Q: What does DFT-PBEsol give for MgSiO3 [C2/m] (remark: without LO-TO splitting)?
A: The ω_max(Γ) is 1026 cm⁻¹.
In the lab, MgSiO3 (R-3) shows a highest zone-centre phonon of 802 cm⁻¹ (powder, 293 K, Raman spectroscopy).

Q: What does EAM (force field) give for the (0001) face of magnesium [R-3m] (film thickness 13.0 Å)?
A: The surface formation energy is 0.35 J/m².
Experimentally, Mg (P63/mmc) has a mean surface energy of 0.79 J/m².